{"compound": "Mg₂ZrO₄", "space_group": "Imma", "method": "PBE0", "calculated E_gap [eV]": 6.39}
{"compound": "alpha-NiS", "system": "on the lattice of NiAs", "measured": "unstrained NiS (hexagonal NiAs-type, low-temperature phase, P63/mmc): band gap = 0.15 eV (single crystal, optical reflectivity)", "method": "r²SCAN+rVV10", "calculated E_gap [eV]": 0.00}
{"compound": "Cu₂OSe", "space_group": "P-4m2", "system": "+0.8% biaxial strain in the (001) plane", "method": "DFT-PBE", "calculated E_gap [eV]": 0.00}
{"compound": "CuGaO₂", "space_group": "R3m", "system": "+1.2% biaxial strain in the (10-10) plane", "measured": "unstrained CuGaO2 (Pna21): band gap = 1.47 eV (powder, diffuse reflectance absorption edge)", "method": "DFT (LDA)", "calculated E_gap [eV]": 0.00}
{"compound": "Ge₅Si₃", "space_group": "P3m1", "system": "-2.4% uniaxial strain along [0001]", "method": "DFT-HSE06", "calculated E_gap [eV]": 0.68}
{"compound": "In₁₀GaGe", "space_group": "C2", "method": "AM05", "calculated E_gap [eV]": 0.00}
{"compound": "In2Ga2PAs3", "space_group": "Cm", "method": "PBE+D3", "calculated E_gap [eV]": 0.00}
{"compound": "LuF₃", "space_group": "P-3c1", "method": "PBE+D3", "calculated E_gap [eV]": 8.19}
{"compound": "In₂Ga₆Te₃Se₅", "space_group": "P3m1", "system": "+2.4% shear strain between [1-100] and [0001]", "method": "r²SCAN+D3(BJ)", "calculated E_gap [eV]": 0.85}
{"compound": "low cristobalite (SiO₂)", "measured": "SiO2 (phase not stated): band gap = 9.0 eV (300 K)", "method": "GW (G0W0@PBE)", "calculated E_gap [eV]": 8.73}
{"compound": "Pb6O", "space_group": "P-31c", "system": "-3% biaxial strain in the (0001) plane", "method": "DFT-PBE", "calculated E_gap [eV]": 0.00}
{"compound": "Mn₃Fe₃GaBi", "space_group": "P-6m2", "system": "-1% uniaxial strain along [0001]", "method": "AM05", "calculated E_gap [eV]": 0.00}